- trigonal Ta2B3Se in P-3m1: PBE calculated E_gap 0.00 eV
- trigonal K3HBr2 in P-3m1: HSE06 calculated E_gap 4.60 eV
- trigonal BaCd2P2 in P-3m1: HSE06 calculated E_gap 1.48 eV; vs experimental value: band gap = 1.46 eV (powder, photoluminescence)
- tetragonal NaInCl2 in P4/mmm: HSE06 calculated E_gap 1.59 eV
- CaZnPF in P4/nmm: DD-RSH-CAM with spin-orbit coupling calculated E_gap 2.55 eV
- rhombohedral LuGaSeS in R3m: HSE06 calculated E_gap 1.41 eV
- rhombohedral K4HCl2 in R-3m: r²SCAN+rVV10 calculated E_gap 0.00 eV
- triclinic Pb2B2O5 in P-1: HSE06 calculated E_gap 3.89 eV
- VO2F·H2O in Cm: DD-r²SCANH calculated E_gap 5.07 eV
- orthorhombic CuBe2BS4 in Pmn21: HSE06 calculated E_gap 3.69 eV
- trigonal KAlSiO4 in P31c: r²SCAN+rVV10 calculated E_gap 5.13 eV
- monoclinic CsInO in C2/m: r²SCAN+rVV10 calculated E_gap 1.23 eV